DFT results

| compound | space group | case | theory | remark | result | observed |
|---|---|---|---|---|---|---|
| NdNbO4 | C2/c | - | HSE | 4f levels left out | theoretical smallest direct gap 5.41 eV | - |
| alpha-Fe2O3 | - | - | r²SCAN | - | cell volume per atom 10 A^3/atom | volume 10.04 Å³/atom (diffraction) |
| Lu3Pt4 | R-3 | (4-3-11) surface | r2SCAN+rVV10 | - | E_vac − EF 3.9 eV | - |
| Ta22Cu3S36 | Cm, monoclinic | neutral vacant Cu site | r²SCAN | - | net moment change per monovacancy (ΔM_vac) 0.13 μ_B | - |
| La2Pd3Al2 | Cmcm | (010) surface | r²SCAN | - | surface energy per unit area 1.0 J m-2 | - |
| Zn4MgTe5 | P3m1, trigonal | C at an interstitial site | r2SCAN+rVV10 | with the framework broken | binding energy of a single interstitial C atom -4.64 eV | - |
| HfB2O5 | P21/c | - | r²SCAN | - | net magnetic moment μ 0.0 μB per atom | - |
| Co9Lu2Ca (01-15) | R-3m, rhombohedral | - | r²SCAN | - | E_vac − EF 3.4 eV | - |